Computed values

* pyrite-type lead dioxide, In_Pb defect, 1 out of 8: r²SCAN M_tot per cell 1.031 μ_B, highest spin magnetic moment among all atomic sites 0.107 μ_B
* double perovskite lanthanum zinc titanate, Hf_La defect, 1 out of 8: HSE06 calculated max. energy gap near EF 2.907 eV, calculated electronic gap between occupied and empty levels 1.786 eV, M_tot per cell 1 μ_B, highest spin magnetic moment among all atomic sites 0.702 μ_B [measured: undoped La2ZnTiO6 (P21/c): band gap 3.9 eV (powder, diffuse reflectance)]
* (100) GdNi4As2 surface in P42/mnm, 3.6 Å slab: PBEsol net spin moment 1.01 μB/atom
* NbMn2S6 in C2/m, free-standing 2D crystal, thickness of 2 layers: rVV10 (remark: doubtful: the cells may differ in a second way, such as a distortion that only some of them made, so their differences needn't come from the stated change) vacuum work function 5.72 eV
* Ni3ZnAl2 in P4/mmm: HISS calculated E_gap 0.00 eV
* LiBa5Nb4O15 in R-3m: PBEsol ΔHf -2.96 eV/atom
* SrCaNi4Sn2 in P-6m2, neutral V_Ni defect (7-fold site), 32-atom supercell: TASK density of states N(E) averaged over approximately EF ± 0.4 eV 0.579 states/eV per atom
* (101) ordered Mg0.2Zn0.8Pt surface in P4/mmm, 8.5 Å slab: HSE06 density of states N(E) averaged over approximately EF ± 0.2 eV 0.217 states/eV per atom
* 1T-platinum diselenide in P-3m1, Rh_Pt defect, 1 out of 9: HSE06+D3(BJ) density of states N(E) averaged over approximately EF ± 0.4 eV 0.109 states/eV per atom
* (001) Na4InBr5 surface in I4/m, 12.2 Å slab: r2SCAN+rVV10 ionization potential 5.20 eV
* Cs3RbK2Sb2 in P3m1: r²SCAN a-axis length 6.234 angstrom, unit-cell parameter c 11.89 angstrom
* ScGa2AlN4 in Pm: PBEsol θD^el 595.5 K